Computed values

Formula  Symmetry  System  Method  Remark  Result  measured
TiNbNi  Fmmm  -  r2SCAN meta-GGA  -  volumetric mass density 7.333 g/cm³; mean nearest-neighbor separation 2.524 angstrom; lattice parameter a 4.905 angstrom; lattice constant b 8.185 angstrom; unit-cell parameter c 9.001 angstrom; mean Nb-site bond distance (CN = 15) 2.962 angstrom  -
NaAsS<sub>2</sub>  Cc  -  TASK  -  CBM effective mass 0.63 m_e  -
TiNbCr<sub>4</sub>  F-43m  -  MACE-MPA-0 (machine-learned potential)  -  lowest zone-centre optic mode frequency (negative when imaginary) 150.7 cm-1  -
InBiSe2  R3m  -  optB88-vdW  -  lowest zone-centre optic mode frequency (negative when imaginary) 48.57 cm-1  -
lanthanum indate  P6<sub>3</sub>/mmc  -  r2SCANh  -  volume 15.6 Å³ per atom  LaInO3 (Pnma): volume 13.97 Å³/atom (295 K, diffraction)
Ga<sub>3</sub>PSb<sub>2</sub>  P3m1  +1.5% shear strain between [0001] and [11-20]  DFT (PBEsol)  -  computed band-gap energy 0.00 eV  -
AuAlS<sub>2</sub>  C2/c  -0.75% biaxial strain in the (001) plane  DFT (PBEsol)  without LO-TO splitting  highest optical phonon frequency at Γ 454 cm-1  -
Cd<sub>2</sub>Si<sub>2</sub>P<sub>3</sub>Sb  C2  -  DFT (PBEsol)  doubtful  low-frequency dielectric constant 15.2  -